## Heusler TiNi2Al
SevenNet-l3i5 (machine-learned potential) results
V/N: 13 A^3/atom

## Sc2In2S [R-3m, #166]
r2SCAN+SOC results
V/N: 23 A^3/atom

## Mg3Pd [P63/mmc, #194]
DFT-r2SCAN results
V/N: 19 A^3/atom
observed: Mg3Pd (P63cm): volume 19.39 Å³/atom (293 K, diffraction)

## La3Pt2Ge2 [Immm]
DFT-HSE06 results
V/N: 25 A^3/atom

## Ca12SnSi3O4 [Pm, #6]
DFT-PBEsol results
V/N: 21 A^3/atom

## RuCo2GeSi2 [P4mm, #99]
MACE-MPA-0 (machine-learned potential) results
V/N: 12 A^3/atom

## Sc5FeZn4 [P4/mmm, #123]
DFT-PBEsol results
V/N: 17 A^3/atom

## cubic CsCdCl3 [Pm-3m, #221]
DFT-PBEsol results
V/N: 28 A^3/atom
observed: volume 28.12 Å³/atom (diffraction)

## CaPdCd [Pnma]
PET-OMat-S (machine-learned potential) results
V/N: 23 A^3/atom

## SrAgAl5Ga [P4mm, #99]
DFT-r2SCAN results
V/N: 20 A^3/atom

## TaMo2S6 [Cm, #8]
r2SCAN+D3(BJ) results
V/N: 18 A^3/atom

## Mg2MnBr6 [P-31m, #162]
rVV10 results
V/N: 27 A^3/atom

## SrCuS2 [Cmcm, #63]
DFT-PBEsol results
V/N: 22 A^3/atom

## Pt2Te2Se5S3 [P1, #1]
HSE06+D3(BJ) results
V/N: 22 A^3/atom

## WPt3 [P63/mmc, #194]
DFT-r2SCAN results
V/N: 15 A^3/atom

## Au3InSb2 [I4/mmm, #139]
PET-MAD-S 1.6 (machine-learned potential) results
V/N: 23 A^3/atom

## HfZr3Pd4Ge4 [Cm, #8]
PET-OMAD-S (machine-learned potential) results
V/N: 17 A^3/atom

## Ca4In2O [I41/amd]
SevenNet-0 (machine-learned potential) results
remark: doubtful: it relaxed to a cell whose proportions differ from the given one's by over 8%
V/N: 25 A^3/atom

## CdHgZn2Te4 [I-4, #82]
DFT (LDA) results
V/N: 30 A^3/atom

## La8Pt2Se2Te3S [C2/m, #12]
DFT-PBEsol results
V/N: 29 A^3/atom

## CsSrCl3 [P4/mbm, #127]
PET-OMat-S+D3(BJ) (machine-learned potential) results
V/N: 35 A^3/atom

## CdHg2Te3 [Cmc21, #36]
PET-OMAD-S (machine-learned potential) results
V/N: 34 A^3/atom

## Cs2Tl3I2Br3 [C2/m, #12]
DFT-PBEsol results
V/N: 43 A^3/atom

## HfTiS4 [Imma]
DFT-r2SCAN results
V/N: 21 A^3/atom